Calculated properties

At the r2SCAN level, tetragonal NbAs (I41md) (remark: without LO-TO splitting) shows a maximum zone-center phonon frequency (no LO-TO splitting) of 268 cm^-1. In the lab, it shows a highest zone-centre phonon of 268.2 cm⁻¹ (non-centrosymmetric body-centred tetragonal (NbAs type), single crystal, 300 K, polarized micro-Raman).
At the rev-vdW-DF2 level, rhombohedral Sc2SeTe2 (R3m) (biaxial ε∥ = -1.2%, (0001) plane) shows a volume of 26.9 Å3/atom.
According to PBEsol, trigonal ScTi2N3 (P-3m1) has a DOS within ~0.2 eV of EF of 0.321 states/eV per atom, a shear modulus (VRH average) of 190.6 GPa, a Young's modulus E in the Hill approximation of 462.9 GPa, a single-crystal elastic constant C11 of 512.5 GPa, a single-crystal elastic constant C12 of 133.4 GPa and a single-crystal elastic constant C13 of 158.5 GPa.
According to optB86b-vdW, cubic GeTe (Fm-3m) (external pressure of 4 GPa) has a volume of 25.2 Å3/atom. In the lab, GeTe (Fm-3m) at ambient pressure shows a volume of 27.16 Å³/atom (diffraction).
At the PBEsol level, chalcostibite CuSbS2 (Pnma) shows an electron effective mass of 0.73 mₑ.
According to r²SCAN+D3(BJ), fcc Ar has an electron effective mass of 0.57 mₑ. Experimentally, it has an electron mass of 0.45 m_e (solid, from Wannier series of methyl iodide impurity, impurity absorption spectra).
At the LDA level, tetragonal PbTaNO2 (P4/mmm) shows a volume of 12.9 Å3/atom.
According to HSEsol, orthorhombic Pb3MgS4 (Pmm2) has a theoretical lowest direct bandgap of 0.919 eV.
At the SevenNet-0 (machine-learned potential) level, CrFe2Al (F-43m) (remark: without LO-TO splitting) shows a maximum zone-center phonon frequency (no LO-TO splitting) of 338 cm^-1.
According to MACE-MPA-0 (machine-learned potential), Hf2CrSi6 (C222) (remark: without LO-TO splitting) has a maximum zone-center phonon frequency (no LO-TO splitting) of 383 cm^-1.
According to SevenNet-0 (machine-learned potential), BaTi2ZrO6 (P4/mmm) has a single-crystal elastic constant C11 of 257.3 GPa, a single-crystal elastic constant C12 of 131.8 GPa, a single-crystal elastic constant C13 of 105.9 GPa, a single-crystal elastic constant C33 of 325.3 GPa and a single-crystal elastic constant C44 of -11.22 GPa.
At the PBEsol level, ZrTaNi2Si4 (P4mm) shows a volume of 14.1 Å3/atom.
According to rVV10, triclinic C10H16N2O2 (P-1) (external pressure of 1 GPa) (remark: doubtful: the cell isn't fully relaxed) has a volume of 7.6 Å3/atom. In experiments on C10H16N2O2 (P-1) at ambient pressure, the volume is 8.25 Å³/atom (150 K, diffraction).
According to HSE06, Ba3Ga2O6 (I4/mmm) has a theoretical energy band gap of 2.40 eV.
At the PBEsol level, cubic perovskite SrVO3 (under uniaxial strain of +1.5% in the [110] direction) shows a volume of 11.2 Å3/atom. Measurements on unstrained SrVO3 (Pm-3m) find a volume of 11.32 Å³/atom (diffraction).
At the PBEsol level, rhombohedral PtAu2AgIn2 (R3m) (external pressure of 3 GPa) shows a DOS within ~0.2 eV of EF of 0.384 states/eV per atom.